DFT results

We ran PBE+U on a two-dimensional (2D) nanosheet of nickel chloride (+1.2% biaxial strain in its plane) and found that its total magnetic moment per atom is 0.67 μB/atom.
When Co5Ni3Ge4 (cobalt nickel germanide) (#25) is calculated with vdW-DF, the total magnetic moment per atom is 0.00 μB/atom.
We ran HSE06 hybrid DFT on Na2LiNi3O6 (P-1) (-3% biaxial strain in the (010) plane) and found that its total magnetic moment per atom is 0.25 μB/atom.
We ran LDA (VWN) on FeNi (Pm-3m) and found that its total magnetic moment per atom is 1.74 μB/atom. In experiments on Fe0.5Ni0.5 (alloy, Fm-3m), the saturation moment per atom is 1.65 μB (magnetisation).